Crystal; Symmetry; System; Theory; Remark; Result; experiment
Pt2AuBi2Te2; R3m; -; DFT (LDA); -; net magnetic moment 0.0 μB per atom; -
α-Hg3S2Cl2; -; -; DFT (r2SCAN); -; formation energy -0.5 eV per atom; -
MgAuGa4; I4/mcm; -; DFT (PBEsol); -; net magnetic moment 0.0 μB per atom; -
RbK7ZnSn; Pbcm; -; DFT (r2SCAN); -; largest atomic moment 0.03 μB; -
SnBrF; P21; -; r2SCAN, of the electrons alone, at long wavelengths; -; "birefringence 0.219; refractive index 2.161"; -
Hf2Ta5Ga; P4/mmm; -; DFT (PBEsol); -; "logarithmic mean energy of the phonons that couple 11.8 meV; London penetration depth without defects 50 nm; coherence length without defects 37 nm; spread of the superconducting gap over the Fermi surface 36 %; product of λ and the phonons' mean square energy 176 meV²"; -
NaLaNb4O12; Pm; -; hybrid DFT (HSE06); -; calculated band gap 3.6 eV; -
B2 LuCu; -; -; DFT (r2SCAN); -; "share of sunlight that a flat surface absorbs 34 %; plasmonic quality −ε1/ε2 at 555 nm 0.42; reflectance at 555 nm 45 %; transmittance of daylight through a film 10 nm thick 54 %; contrast of the reflectance between polarisations at 555 nm 0 points; ratio of the second-greatest to the greatest of the three principal plasma energies 1"; -
Mg2Pt3ZnSn3; I-4m2; -; r2SCAN+rVV10; -; "density 9.68 g/cm³; energy above competing phases 10 meV/atom; cohesive energy 4.42 eV/atom; states at Fermi level 0.41 per eV per atom"; -
CaMg7B2; P3m1; wavelength: 564, thickness: 10; DFT (PBEsol); -; "least plasma energy over polarisations 3.54 eV; ratio of the second-greatest to the greatest of the three principal plasma energies 1; reflectance at 564 nm 87 %; plasmonic quality −ε1/ε2 at 564 nm 3.02; lightness L* 95; redness a* 1"; -
InGaS2; P63mc; -; r2SCAN+rVV10; -; volume 24 Å³ per atom; -
AuZnGa; F-43m; -; DFT (r2SCAN); -; volume 18 Å³ per atom; -
TiNb10Cu; P4mm; -; DFT (PBEsol); -; "logarithmic mean energy of the phonons that couple 13.6 meV; London penetration depth without defects 52 nm; coherence length without defects 15 nm; spread of the superconducting gap over the Fermi surface 25 %; product of λ and the phonons' mean square energy 360 meV²"; -
Y3C5; Cmmm; -; DFT (r2SCAN); -; "density 5.02 g/cm³; cohesive energy 6.44 eV/atom; states at Fermi level 0.341 per eV per atom"; -
ScSeBr; Pmmn; -; r2SCAN+rVV10; -; mean electron effective mass 1.39 electron masses; -
CaPtO3; Cmcm; -; DFT (r2SCAN); without LO-TO splitting; highest zone-center phonon frequency 671 cm⁻¹; -
InBr; Cmcm; -; r2SCAN+rVV10; -; volume 35 Å³ per atom; volume 32.67 Å³/atom (diffraction)
Sr2ZnTeO6; C2/m; -; DFT (r2SCAN); -; net magnetic moment 0.0 μB per atom; -
LaNiSnH2; P63/mmc; -; r2SCAN+rVV10; -; "highest plasma frequency 4.79 eV; ratio of the highest to the middle plasma frequency 1.5"; -
fluorite-type LaH2; -; -; DFT (PBEsol); -; "rise of the phonon-limited resistivity with temperature at 300 K 0.39 % per K; product of density and phonon-limited resistivity at 300 K 81.9 μΩ cm g/cm³"; -
In2(CN2)3; C2/m; -; hybrid DFT (HSE06); -; "calculated least direct gap 3.70 eV; density 3.74 g/cm³; energy above competing phases 99 meV/atom"; -
MgAuIn; P-62m; -; DFT (r2SCAN); -; volume 20 Å³ per atom; -
GaF2; Pmma; -; r2SCAN+rVV10; -; volume 14 Å³ per atom; -
Th2Al2C3; Pnnm; -; DFT (r2SCAN); -; "density 8.32 g/cm³; energy above competing phases -46 meV/atom; cohesive energy 6.44 eV/atom; states at Fermi level 0.06 per eV per atom"; -
Ba15Be4O12Te7; P-3m1; -; DFT (r2SCAN); -; calculated Kane energy of the transition across the least direct gap 0.09 eV; -
Ba2TiNbS6; P-3m1; -; r2SCAN+rVV10; -; "density 4.38 g/cm³; energy above competing phases -13 meV/atom; cohesive energy 5.35 eV/atom; states at Fermi level 0.11 per eV per atom"; -
BiSbTeSe2; R3m; -; r2SCAN+rVV10; without LO-TO splitting; highest zone-center phonon frequency 185 cm⁻¹; highest zone-centre phonon 186.6 cm⁻¹ (5 K, polarised Raman scattering)
La2CF; P-3m1; -; DFT (PBEsol); -; volume 21 Å³ per atom; -
BaMg2RhH8; Pmmm; -; DFT (r2SCAN); -; formation energy -0.4 eV per atom; -
Mo3Al2Si4; C222; -; PBEsol, harmonic; -; "lowest optical phonon at Γ (negative if imaginary) by PBEsol 137 cm⁻¹; highest phonon at Γ without the LO shift by PBEsol 428 cm⁻¹; lowest phonon among the waves that double the cell (negative if imaginary) by PBEsol 85 cm⁻¹; most imaginary phonon (negative, or 0 if there is none) by PBEsol 0 cm⁻¹; top of the phonon spectrum by PBEsol 446 cm⁻¹; mean phonon frequency by PBEsol 279 cm⁻¹"; -
Rb3TlF6; R-3; -; r2SCAN, of the electrons alone, at long wavelengths; -; "refractive index 1.453; birefringence 0.004"; -
CaZn4O5; I-4; -; DFT (r2SCAN); -; "density 4.99 g/cm³; energy above competing phases 56 meV/atom; cohesive energy 4.11 eV/atom"; -